GGA-PBEsol gives rhombohedral Au2CuSn intermetallic (R3m) a lowest optical phonon at the zone centre (negative if imaginary) of 81.72 cm⁻¹.
HISS gives rhombohedral scandium indium oxide (Sc2InO) (R-3m) a lowest optical phonon at the zone centre (negative if imaginary) of 106.7 cm⁻¹.
r2SCAN meta-GGA gives rhombohedral sodium ruthenium fluoride (NaRuF6) (R-3) ((0001) in-plane biaxial strain of +0.5%) a lowest optical phonon at the zone centre (negative if imaginary) of 80.52 cm⁻¹.
SevenNet-l3i5 (machine-learned potential) gives orthorhombic Al2GaAgIr2Ti3 (Amm2) a lowest optical phonon at the zone centre (negative if imaginary) of 54.25 cm⁻¹.
HSE06 hybrid DFT gives trigonal SnGeSi (P-3m1) a lowest optical phonon at the zone centre (negative if imaginary) of 45.07 cm⁻¹.
GGA-PBEsol gives tetragonal AlCu2BSe4 (I-4) (under uniaxial strain of +1.5% in the [001] direction) a lowest optical phonon at the zone centre (negative if imaginary) of 67.48 cm⁻¹.
MACE-MPA-0 (machine-learned potential) predicts that tetragonal iron aluminum silicide (Fe2AlSi) (P4/mmm) ((100) biaxial strain, ε_∥ = -3.6%, ε_⊥ = 0) has a lowest optical phonon at the zone centre (negative if imaginary) of 243.0 cm⁻¹.
r2SCAN meta-GGA gives Ag2Rh5 (I4/mmm) a lowest optical phonon at the zone centre (negative if imaginary) of 65.89 cm⁻¹.
r2SCAN+D3(BJ)-ATM gives Ruddlesden-Popper strontium orthotitanate (+3.6% shear, axes [110] and [001]) a lowest optical phonon at the zone centre (negative if imaginary) of 119.6 cm⁻¹, a mean electronic relative permittivity of 4.560 and a long-wavelength refractive index (mean over directions) of 2.135. When unstrained Sr2TiO4 (I4/mmm) is measured, the electronic permittivity is 4.5 (powder, infrared reflectivity fit).
HISS gives tetragonal MgAu2Sn intermetallic (P4/mmm) a lowest optical phonon at the zone centre (negative if imaginary) of 21.62 cm⁻¹.
r2SCAN meta-GGA predicts that tetragonal Li2K2SeTe (P4mm) (under uniaxial strain of -1.2% in the [110] direction) has a lowest optical phonon at the zone centre (negative if imaginary) of 79.75 cm⁻¹, a mean electronic relative permittivity of 3.935 and a long-wavelength refractive index (mean over directions) of 1.984.
HSE06 hybrid DFT predicts that tetragonal Ta5Fe intermetallic (P4/mmm) ((100) in-plane biaxial strain of +2.4%) has a lowest optical phonon at the zone centre (negative if imaginary) of 22.70 cm⁻¹.
PET-OMat-S (machine-learned potential) predicts that monoclinic Sn2Ge2S3Se (Cm) ((001) biaxial strain, ε_∥ = +2%, ε_⊥ = 0) has a lowest optical phonon at the zone centre (negative if imaginary) of 49.04 cm⁻¹.
GGA-PBEsol predicts that tetragonal barium rhodium gallium arsenide (BaRh2GaAs) (I4mm) has a lowest optical phonon at the zone centre (negative if imaginary) of 94.76 cm⁻¹.
PET-MAD-S 1.6+D3(BJ) (machine-learned potential) predicts that BiRhI6 (C2) has a lowest optical phonon at the zone centre (negative if imaginary) of 23.95 cm⁻¹.
SevenNet-l3i5+D3(BJ) (machine-learned potential) predicts that tetragonal gallium tin bismuth selenide (Ga4SnBi2Se) (I-42m) has a lowest optical phonon at the zone centre (negative if imaginary) of 21.82 cm⁻¹.